DFT results

| Compound | Symmetry | System | Functional | Remark | Result | observed |
|---|---|---|---|---|---|---|
| Al2 La3 Mn1 O9 | P4/mmm | - | GGA-PBEsol | doubtful | density of states N(E) averaged over approximately EF ± 0.4 eV 0.089 states/eV per atom; DOS spin polarization near EF 5.09 % | - |
| Nb2 P4 Ta1 W1 | Amm2 | on the lattice of TaWMo2P4 | GGA-PBEsol | - | theoretical bandgap 0.00 eV | - |
| As1 Nb1 | I41md | +2% biaxial strain in the (001) plane | PET-OMAD-S (machine-learned potential) | - | lowest q = 0 optical phonon frequency ν_opt (minus sign if imaginary) 137.1 cm^-1 | - |
| Mo3 S1 Se5 | - | 2D sheet, +0.75% biaxial strain in its plane | HSE | - | theoretical bandgap 1.87 eV | - |
| Ge1 Hf1 Si3 Ti3 | Pm | - | GGA-PBE | - | ΔHf -0.72 eV atom⁻¹ | - |
| In1 Na1 O2 | R-3m | +2.4% biaxial strain in the (0001) plane | GGA-PBEsol | - | cell volume per atom 12.8 Å3/atom | - |
| orthorhombic Cu2GeSe3 | - | -1% biaxial strain in the (001) plane | r²SCAN | - | density of states N(E) averaged over approximately EF ± 0.2 eV 0.119 states/eV per atom; strain-induced change in total energy 1.161 meV per atom; mean biaxial stress (tension positive) -0.804 GPa | - |
| Ni1 Pt1 Si2 | Pmc21 | - | PET-OMAD-S (machine-learned potential) | - | cell volume per atom 13.3 Å3/atom | - |
| Cu2 In1 O4 Sc1 | P2/m | -4.5% uniaxial strain along [100], other dimensions held | GGA-PBEsol | - | CBM effective mass 0.64 m₀ | - |
| Ag2 Mn1 Sn1 | Fm-3m | on the lattice of MnRh2Sn | GGA-PBEsol | - | density of states N(E) averaged over approximately EF ± 0.2 eV 0.384 states/eV per atom; mean Fermi velocity ⟨vF⟩ 6.446 10⁵ m/s; DOS spin polarization near EF -35.98 %; highest spin magnetic moment among all atomic sites 3.545 μ_B | - |
| Hf1 Se2 | Pa-3 | - | PBE+D3(BJ) | - | Hill shear modulus 32.43 GPa; ΔE vs. 1T structure 292.3 meV per atom | - |
| MgBi | P-6m2 | +1% biaxial strain in the (0001) plane | LDA | - | density of states N(E) averaged over approximately EF ± 0.2 eV 0.507 states/eV per atom; mean Fermi velocity ⟨vF⟩ 10.15 10⁵ m/s; strain-induced change in total energy 1.127 meV per atom; mean biaxial stress (tension positive) 0.204 GPa | - |
| Al4 Ta1 Ti1 | F222 | - | r²SCAN | - | total magnetic moment per atom 0.17 μB/atom | - |
| Fe1 La1 Zn1 | Pm | - | GGA-PBE | - | cell volume per atom 20.3 Å3/atom | - |
| Ca1 Cu1 Ni1 P2 | I-4m2 | - | GGA-PBEsol | - | density of states N(E) averaged over approximately EF ± 0.2 eV 0.253 states/eV per atom | - |
| Al2 Pt1 | I4/mmm | -3% biaxial strain in the (001) plane | PW91 | - | lowest q = 0 optical phonon frequency ν_opt (minus sign if imaginary) 185.5 cm^-1 | - |
| Ba3 O9 Ti2 Zr1 | P4mm | +2% biaxial strain in the (001) plane, other dimensions held | GGA-PBEsol | - | strain-induced change in total energy 12.25 meV per atom; mean biaxial stress (tension positive) 7.247 GPa | - |
| SrTiO3 | R3m | on the lattice of BaTiO3 | GGA-PBE | - | CBM effective mass 2.55 m₀ | SrTiO3 (phase not stated): electron mass = 5.1 m_e (7.5e+19 carriers per cm³, 4.2 K, density-of-states, all ellipsoids, n-type hydrogen-reduced, magnetic susceptibility) |
| antiperovskite Na3OI | - | +1.2% biaxial strain in the (001) plane | GW (G₀W₀@PBE) | - | theoretical smallest direct gap 3.118 eV | - |
| FePd | Pm-3m | - | GGA-PBE | not the ground state | ΔHf 0.06 eV atom⁻¹ | - |
| rutile-type RuO2 | - | - | LDA | - | density of states N(E) averaged over approximately EF ± 0.2 eV 0.545 states/eV per atom | - |
| ordered Na0.6Li0.4F | R-3m | - | PET-MAD-S 1.6 (machine-learned potential) | - | bulk modulus K 59 GPa | - |
| Ca1 O2 | I4/mmm | - | PBE+D4 | - | CBM effective mass 1.37 m₀ | - |
| ordered Si0.5Ge0.5 | P3m1 | +1% uniaxial strain along [1-100] | LDA | - | mean transverse normal strain -0.175 % | - |
| α-LiAlO2 | R-3m | at 3 GPa | PBE+D3 | - | mh* (harmonic average over directions) 1.721 m₀ | - |
| alpha-Ga2O3 | R-3c | +1% biaxial strain in the (0001) plane | PET-OMat-S (machine-learned potential) | - | cell volume per atom 10.2 Å3/atom | unstrained Ga2O3 (C2/m): volume = 10.44 Å³/atom (273 K, diffraction) |
| Pb5STe4 | I4/mmm | at 1.5 GPa | GGA-PBE | - | a 4.530 Å; c lattice constant 31.89 Å; ρ 8.011 g/cc; mean nearest-neighbour (NN) spacing 3.124 Å; shortest S–neighbor distance in the first coordination shell 2.952 Å; distance from sulfur to the furthest atom in its first coordination sphere 3.203 Å | - |
| Ca2 I1 P1 | R-3m | - | CHGNet 0.3.0 (machine-learned potential) | - | cell volume per atom 30.2 Å3/atom | volume = 29.75 Å³/atom (diffraction) |
| H1 Na1 O1 | Pbcm | -0.75% biaxial strain in the (010) plane | GGA-PBE | doubtful | mh* (harmonic average over directions) 1.401 m₀ | - |
| A7 Sb | - | -2% uniaxial strain along [11-20] | GGA-PBEsol | without LO-TO splitting | highest-frequency Γ mode without LO–TO splitting 140 cm^-1 | unstrained Sb (A7 (Sb-I), R-3m): highest zone-centre phonon = 149.8 cm⁻¹ (300 K, Raman spectroscopy) |
| Bi2 Fe1 Mn1 O6 | R3 | - | r²SCAN | - | theoretical bandgap 0.00 eV | - |
| Ga1 Te1 | - | 2D sheet | GGA-PBEsol | - | theoretical bandgap 1.53 eV | - |